| formula | space group | case | theory | remark | result | measured |
|---|---|---|---|---|---|---|
| AgCdInS3 | Cm, No. 8 | - | LAK | - | calculated electronic band gap 0.9 eV | - |
| Mo2IrCo | I4/mmm, No. 139 | - | DFT-HSE06 | - | electronic density of states near the Fermi level (within about 0.4 eV) 0.413 states/eV per atom | - |
| NbSe | P-6m2 | - | TPSS | - | electronic density of states near the Fermi level (within about 0.4 eV) 0.684 states/eV per atom | - |
| ordered La2Se1.5S1.5 | Pm, No. 6 | 1 + 1 superlattice | PBEsol+D3(BJ) | - | calculated electronic band gap 0.7 eV | - |
| ordered Sc3Hf0.5Zr0.5 | Pm, No. 6 | 1 + 1 superlattice | DFT (LDA) | doubtful: it includes the strain energy of another functional's geometry | formation energy from the elements 0.0 eV per atom | - |
| CsRbMgCdSb2 | Pmm2 | 1 + 1 superlattice | DFT-HSE06 | - | transverse acoustic velocity v_T in polycrystalline form 1.605 km s⁻¹; elastic-constant Debye temperature T_D 160.5 K | - |
| Ti2Mo2S5Se3 | Cm | - | r²SCAN+D3(BJ) | - | formation energy from the elements -1.1 eV per atom | - |
| Pd2AlCu | Pmma, No. 51 | 2 + 2 superlattice | DFT-r2SCAN | - | volume 14 Å³/atom | - |
| Ti4MnCr | Cmme, No. 67 | 2 + 2 superlattice | DFT-r2SCAN | - | formation energy from the elements 0.0 eV per atom | - |
| Co4Al4GaGe | P-3m1, No. 164 | 2 + 2 superlattice | DFT-r2SCAN | - | volume 13 Å³/atom | - |
| ordered SrMg0.5Zn0.5PF | P2_1/m, No. 11 | 2 + 2 superlattice | HSE06+BSE | - | lowest direct exciton binding energy 0.404 eV | - |
| SrAuAs | P6_3/mmc, No. 194 | - | optPBE-vdW | - | reflectivity R(λ = 589 nm) 51.23 %; 589 nm refractive index 4.222; Im(ñ) at 589 nm 2.713; 193 nm refractive index 1.557; Im(ñ) at 193 nm 1.669 | - |
| CuPdAu2Ni2Sn4 | P3m1, No. 156 | 1 + 1 superlattice | PET-OMat-S (machine-learned potential) | - | bulk elastic modulus 99 GPa | - |
| Sr2LiAgIn4Sn2 | Amm2, No. 38 | 1 + 1 superlattice | DFT-HSE06 | - | formation energy from the elements -0.4 eV per atom | - |
| K2RuI6 | Fm-3m, No. 225 | - | SevenNet-l3i5 (machine-learned potential) | - | formation energy from the elements -0.8 eV per atom | - |
| PtPdSi | P4/nmm, No. 129 | - | DFT-PBEsol | - | volume 15 Å³/atom | - |
| hcp Ni | P6_3/mmc, No. 194 | - | SOGGA | - | magnetization M 0.6 μB per atom | Ni (Fm-3m): saturation moment per atom = 0.606 μB (extrapolated to 0 K) |
| NiPtCu6 | I4mm, No. 107 | 1 + 1 superlattice | LAK | doubtful: it includes the strain energy of another functional's geometry | formation energy from the elements 0.0 eV per atom | - |
| ordered LaCoSi1.5Ge1.5 | Pmm2, No. 25 | 1 + 1 superlattice | PET-OMat-S (machine-learned potential) | - | formation energy from the elements -0.6 eV per atom | - |
| ordered TaZrInAl0.5Ga0.5 | P4mm, No. 99 | 1 + 1 superlattice | DFT-PBEsol | - | calculated electronic band gap 0.0 eV | - |
| ZrCd6 | Fm-3m, No. 225 | - | DFT-r2SCAN | - | formation energy from the elements 0.0 eV per atom | - |
| NiZr | P2_1/m, No. 11 | - | EAM (force field) | doubtful: it relaxed to a cell whose proportions differ from the given one's by over 8% | volume 16 Å³/atom | NiZr (Cmcm): volume = 16.65 Å³/atom (diffraction) |
| NbVCrAl | Ama2, No. 40 | - | SevenNet-0 (machine-learned potential) | - | modulus of rigidity (Hill average) 52.43 GPa; VRH Young's modulus 143.4 GPa; highest Γ-point phonon frequency of the simulation cell 315.0 cm^-1; Poisson's ratio (Voigt–Reuss–Hill average) 0.367; polycrystalline P-wave velocity 6.304 km s⁻¹; transverse acoustic velocity v_T in polycrystalline form 2.887 km s⁻¹ | - |
| SnPbBiSbO4Cl2 | Cm, No. 8 | 2 + 2 superlattice | DFT (LDA) | doubtful: it includes the strain energy of another functional's geometry | formation energy from the elements -1.5 eV per atom | - |